DFT results

Task: estimate the rVV10 result for H2 Mg7 O16 Si4 in C2, #5.
Answer: bulk elastic modulus 136 GPa
When Mg1.75SiH0.5O4 (alloy, wadsleyite, Imma) is measured, the bulk modulus is 153 GPa (single crystal, hydrous; K0' fixed at 4, single-crystal X-ray diffraction).

Task: estimate the r²SCANh result for karrooite (MgTi2O5) in Cmcm.
Answer: heat of formation -3.31 eV/atom
In the lab, it shows a formation enthalpy of -2509 kJ/mol (298 K, NIST-JANAF thermochemical tables).

Task: estimate the DFT-PBE result for Cu2 S4 Sn1 Tl2 in Ibam, #72.
Answer: heat of formation -0.32 eV/atom

Q: What does revPBE+D3 give for inverse Heusler Fe2CoGa?
A: The magnetic moment per atom is 1.27 Bohr magnetons per atom.
Measurements on Fe2CoGa (L2_1, Fm-3m) find a saturation moment per atom of 1.27 μB.

Q: What does evGW0 give for As1 Br1 Hg3 S4 in P63mc, #186 (structure relaxed at the r²SCAN level)?
A: The theoretical minimum direct band gap is 3.05 eV.

Q: What does BLYP give for francisite (BiCu3O2(SeO3)2Cl)?
A: The Cu spin moment is 0.57 Bohr magnetons.

Q: What does r²SCAN0 give for Cs2HgCl4 (caesium tetrachloromercurate) in Pnma, #62?
A: The unit-cell parameter a is 9.900 Å, the lattice parameter b is 7.540 Å and the unit-cell edge length c is 13.727 Å.
In experiments on it, a = 9.789, b = 7.541, c = 13.418 Å (diffraction, on the paper's own axes).

Task: estimate the r²SCAN+rVV10 result for hawleyite (cadmium(II) sulfide).
Answer: heat of formation -0.78 eV/atom
As measured, CdS (F-43m) has a formation enthalpy of -148 kJ/mol (give or take 0.022, at 298 K, by oxide melt solution calorimetry).